First-principles data

Compound	Space group	System	Method	Remark	Result	expt.
monoclinic Mg2 Mn1 O6 W1	P21/c	-	GGA-PBEsol	-	largest spin moment on one atom 4.212 μB	-
Co2Pt2NiAl5	Amm2	-1.2% uniaxial strain along [010]	GGA-PBEsol	doubtful	largest spin moment on one atom 0.417 μB	-
CdMnS2	Cm	-	r²SCAN	-	largest spin moment on one atom 4.357 μB	-
trigonal Cr2 Mn1 O8	P-3	120° spin spiral	LDA	-	largest spin moment on one atom 2.175 μB; energy relative to the parallel start 4.523 meV per Mn atom	-
NaMnO2	P-1	-	LDA+U	-	largest spin moment on one atom 3.637 μB	ordered moment = 2.92 μB (for Mn, neutron powder diffraction)
triclinic C12H12F4CuN2	P-1	-	LDA	doubtful: the run may have ended in a false, metastable or unconverged electronic or spin state	largest spin moment on one atom 0.000 μB	-
orthorhombic Mn1 O4 Zn3	Pmmm	-	WC	-	largest spin moment on one atom 4.227 μB	-
FeS6F2	P-1	spins alternating (010) planes	r2SCAN0	-	largest spin moment on one atom 3.706 μB	-
NiNa2Mn2O6	R3	-	B1WC	-	largest spin moment on one atom 2.874 μB	-
rhombohedral Ni1 O6 Pb2 Pt1	R3	-	HSE	-	largest spin moment on one atom 1.719 μB	-
orthorhombic CrAs2 (chromium diarsenide)	Pnn2	pressurized to 5 GPa	GGA-PBEsol	-	largest spin moment on one atom 1.939 μB	-
orthorhombic Mg1 O6 V2 Zn1	Amm2	uud spin arrangement	GAM	-	largest spin moment on one atom 1.111 μB; energy relative to the parallel start 0.685 meV per V atom	-
cubic Ba1 Fe1 O6 Sc1 Sr1	F-43m	using the BaSrScTiO6 cell parameters	TASK	-	largest spin moment on one atom 2.930 μB	-
Ca3NiMnO6	R-3c	-	HSE	not the ground state	largest spin moment on one atom 2.903 μB	ordered moment = 2.2 μB (for Mn, neutron powder diffraction)
K3CeAs2S8	P21/c	on the lattice of K3CeP2S8	GGA-PBEsol	-	largest spin moment on one atom 0.794 μB	-
monoclinic Fe1 Ga1 I6	Cm	pressurized to 0.5 GPa	rev-vdW-DF2	-	largest spin moment on one atom 3.456 μB	-
MnN2Se2	C2/m	spins parallel	HSE12	-	largest spin moment on one atom 3.741 μB	-
orthorhombic Cl2 Cr1 O2 Tl1	Pmm2	spins antiparallel between neighbouring (100) planes	PBE0	-	largest spin moment on one atom 2.655 μB	-
orthorhombic CdFe2O4 (cadmium ferrite)	Imma	-	r2SCAN+rVV10	-	largest spin moment on one atom 3.928 μB	-
Sr2NiTeO6	Immm	spins parallel	GGA-PBEsol	-	largest spin moment on one atom 1.460 μB	-
Ba2MnB2O6	R-3m	-	r2SCAN+rVV10	not the ground state	largest spin moment on one atom 4.547 μB	-
trigonal Ac1 Cu1 O6 Te1	P312	-	N12-SX	-	largest spin moment on one atom 1.054 μB	-
GdVO4	I41/amd	-0.8% uniaxial strain along [001]	GGA-PBEsol	-	largest spin moment on one atom 6.784 μB; energy relative to the unstrained cell 0.773 meV/atom; uniaxial stress, positive in tension -2.111 GPa	-
hexagonal TlCoCl3 (thallium cobalt trichloride)	P63/mmc	↑↓↑↓ spin order	r²SCAN	-	largest spin moment on one atom 2.511 μB	-